[DFT (r2SCAN)] rhombohedral neodymium aluminate (remark: doubtful: the cell isn't fully relaxed): maximum local spin moment = 2.665 μB
[EAM (force field)] cubic TiW (Pm-3m), uniaxial strain ∥ [111]: +2.4% (remark: without LO-TO splitting): highest phonon wavenumber at q = 0 (without LO–TO splitting) = 257 1/cm
[DFT-PBE] monoclinic AuCuMn2Sb2 (Cm), uniaxial strain ∥ [001]: +0.5%: longest Mn–X distance (X = first-shell neighbor) = 3.278 angstrom, average transverse strain = -0.189 %
[DFT-PBE] monoclinic In3AlGaN2Sb3 (Cm): crystal density = 5.801 g/cc, average nearest-neighbour interatomic distance = 2.282 angstrom, a = 21.18 angstrom, cell length b = 4.014 angstrom, unit cell dimension c = 5.840 angstrom, lattice angle β of the conventional cell = 105.8 deg
[DFT-PBE] orthorhombic ordered Mg0.5Cd0.5Se0.25Te0.75 (Amm2), uniaxial strain ∥ [001]: +2%: ΔE vs. the undeformed cell = 0.949 meV atom⁻¹, longitudinal stress in uniaxial tension (+) or compression (−) = 0.484 GPa
[DFT-PBE] trigonal SiC (silicon carbide) (P3m1), ε_biax = -0.75% in the (0001) plane: lowest zone-center optical phonon frequency (negative if imaginary) = 164.6 1/cm, direction-averaged optical dielectric constant = 7.050; vs measured: unstrained SiC (phase not stated): electronic permittivity = 6.65 (298 K)
[DFT-PBEsol] orthorhombic ordered Sn0.5Ge0.25Si0.25O2 (Pmmm), +1.5% [010]/[100] shear strain: hole effective mass (harmonic mean over directions) = 1.643 m_e, ΔE vs. the undeformed cell = 0.957 meV atom⁻¹, stress in shear = 1.962 GPa
[DFT-PBE] hexagonal BaAg5 (P6/mmm), same cell size and shape as BaSn5: lowest zone-center optical phonon frequency (negative if imaginary) = -45.85 1/cm
[DFT-PBEsol] BaCdAsF (P4/nmm), +1% uniaxial strain along [001] (remark: without LO-TO splitting): highest phonon wavenumber at q = 0 (without LO–TO splitting) = 250 1/cm
[HSEsol] rutile TiO2 (P42/mnm), +2.4% biaxial strain in the (110) plane: calculated energy gap = 3.1 eV; vs measured: unstrained TiO2 (rutile, P42/mnm): band gap = 2.9 eV (indirect)
[PBE+U] triclinic BaMn3V4O12 (P1): mean atomic volume = 11 A^3/atom
[RPBE] Cu3Ga3Sn2 (P4mm): D(E) averaged from about 0.2 eV below to about 0.2 eV above EF = 0.376 states/eV per atom
[MACE-MPA-0 (machine-learned potential)] trigonal ordered Ge0.25Si0.75O2 (P3), uniaxial [0001] strain of +1.6%, laterally clamped: ΔE vs. the undeformed cell = 2.832 meV atom⁻¹, longitudinal stress in uniaxial tension (+) or compression (−) = 3.379 GPa
[DFT (r2SCAN)] trigonal Hf2VN3 (P-3m1), (11-20) plane strained biaxially by +2.4%, remaining dimensions unchanged: average nearest-neighbour interatomic distance = 2.186 angstrom, shortest center-to-vertex distance in the V coordination polyhedron = 2.035 angstrom, longest V–X distance (X = first-shell neighbor) = 2.420 angstrom
[HSE06@PBE] trigonal ordered Cd0.5Zn0.5Te (P3m1), ε_biax = +1.6% in the (0001) plane: calculated direct band gap = 1.645 eV
[DFT-PBEsol] Ta2O5 (Cmmm), -0.8% uniaxial strain along [100]: mean atomic volume = 14 A^3/atom; vs measured: unstrained Ta2O5 (Pmmm): volume = 12.73 Å³/atom (diffraction)
[TASK] SnGeSeTe (Pmn21): calculated direct band gap = 1.067 eV
[DFT-PBE] beta-cristobalite silica (I-42d) (remark: without LO-TO splitting): highest phonon wavenumber at q = 0 (without LO–TO splitting) = 1102 1/cm; vs measured: SiO2 (rutile (stishovite), P42/mnm): highest zone-centre phonon = 967 cm⁻¹ (Raman scattering)
[PET-OMat-S (machine-learned potential)] monoclinic Co4B3 (C2/c), uniaxial [100] strain of +1%, laterally clamped: ΔE vs. the undeformed cell = 1.206 meV atom⁻¹, longitudinal stress in uniaxial tension (+) or compression (−) = 4.621 GPa
[r2SCAN+rVV10] ordered NbMoS2.5Se1.5, two-dimensional (2D) nanosheet: D(E) averaged from about 0.2 eV below to about 0.2 eV above EF = 0.515 states/eV per atom
[DFT (LDA)] pentlandite nonacobalt octasulfide, ε_biax = -1.5% in the (110) plane: D(E) averaged from about 0.4 eV below to about 0.4 eV above EF = 0.397 states/eV per atom
[PBEsol+U] cubic LuVO3 (Pm-3m) (remark: doubtful): spin polarization around the Fermi energy = 17.90 %, maximum local spin moment = 0.407 μB; vs measured: LuVO3 (distorted perovskite, Pnma): ordered moment = 1.18 μB (for V, 4.2 K, neutron diffraction)
[DFT-PBEsol] orthorhombic Ba2MnVO6 (Pmm2): a = 3.915 angstrom, cell length b = 7.720 angstrom, unit cell dimension c = 3.993 angstrom, crystal density = 6.558 g/cc, average nearest-neighbour interatomic distance = 2.050 angstrom, shortest center-to-vertex distance in the Mn coordination polyhedron = 1.957 angstrom
[DFT (r2SCAN)] chalcopyrite CdSnP2 (I-42d), on the lattice of CdSnAs2: calculated energy gap = 0.3 eV; vs measured: unstrained CdSnP2 (chalcopyrite, I-42d): band gap = 1.17 eV (direct, lowest interband transition A)
[DFT-PBEsol] orthorhombic TiSi (titanium monosilicide) (Cmmm), ε_biax = -2.4% in the (100) plane: a = 3.730 angstrom, cell length b = 4.027 angstrom, unit cell dimension c = 3.694 angstrom, crystal density = 4.545 g/cc, average nearest-neighbour interatomic distance = 2.625 angstrom, shortest center-to-vertex distance in the Si coordination polyhedron = 2.625 angstrom; vs measured: unstrained TiSi (Pnma): density = 4.21 g/cm³ (X-ray)
[DFT-PBE] monoclinic ordered W0.75Mo0.25Si2 (P2/m), uniaxial strain ∥ [001]: +0.8%: D(E) averaged from about 0.4 eV below to about 0.4 eV above EF = 0.129 states/eV per atom
[DFT (r2SCAN)] monoclinic AlTaO4 (aluminum tantalate) (C2/m): a = 12.14 angstrom, cell length b = 3.781 angstrom, unit cell dimension c = 6.463 angstrom, crystal density = 6.390 g/cc, average nearest-neighbour interatomic distance = 1.864 angstrom, lattice angle β of the conventional cell = 107.7 deg; vs measured: a = 12.135, b = 3.776, c = 6.449 Å (database entry for the structure in Z. Anorg. Allg. Chem. 596, on the paper's own axes); AlTaO4 (alumotantite, Pbcn): density = 7.47 g/cm³
[DFT-PBEsol] Ge2SbScSe5, sheet (remark: doubtful): E_vac − E_CBM = 4.2 eV
[DFT (r2SCAN)] orthorhombic Mn (manganese) (Fmmm): D(E) averaged from about 0.4 eV below to about 0.4 eV above EF = 1.157 states/eV per atom, maximum local spin moment = 2.391 μB; vs measured: Mn (α, I-43m): ordered moment = 0.5 μB (for Mn, neutron diffraction)
[DFT (r2SCAN)] rhombohedral RuMn3Se8 (R-3): magnetic moment = 0.3 μB/atom
[r2SCAN0] trigonal Cd2MgSe3 (P3m1), uniaxial [1-100] strain of +4.5%, laterally clamped: calculated energy gap = 2.8 eV
[PET-OMat-S (machine-learned potential)] monoclinic V6O7F5 (C2): energy measured from that of the Amm2 ordering with an unlike-pair fraction of 62% = -27.58 meV atom⁻¹